First-principles data

## Mg4Nb2O9 (P63/m)
r²SCAN results
volume: 11 A^3/atom
observed: Mg4Nb2O9 (P-3c1): volume = 10.79 Å³/atom (diffraction)

## C26H8Br2F14N2O4 (P-1), at 0.5 GPa
HSE06+D3 results
a-axis length: 5.281 Å
cell length b: 10.95 Å
cell parameter along the c axis: 11.30 Å
density: 2.213 g cm⁻³
average distance from each atom to its closest neighbor: 1.287 Å
minimum first-shell distance around Br: 1.881 Å

## CoCu2In3 (P-3m1)
MS1 results
remark: doubtful: it includes the strain energy of another functional's geometry
heat of formation: 0.1 eV per atom

## Pd2BiTe3 (P-3m1)
r²SCAN results
a-axis length: 8.184 Å
cell parameter along the c axis: 5.314 Å
density: 8.669 g cm⁻³
average distance from each atom to its closest neighbor: 2.714 Å

## TiPdPb (F-43m)
EAM (force field) results
remark: without LO-TO splitting
highest-frequency Γ mode without LO–TO splitting: 163 cm⁻¹

## Sn4TiSe8Te2 (P3m1)
PET-MAD-S 1.6 (machine-learned potential) results
remark: doubtful: it includes the strain energy of another functional's geometry
heat of formation: -0.5 eV per atom

## AlB2N2Sb (P3m1)
GGA-PBEsol results
heat of formation: 0.0 eV per atom

## Ba2Pd2Ag (C2/c), on the lattice of Sr2Pd2Ag
GGA-PBEsol results
Debye temperature derived from elastic moduli: 188.2 K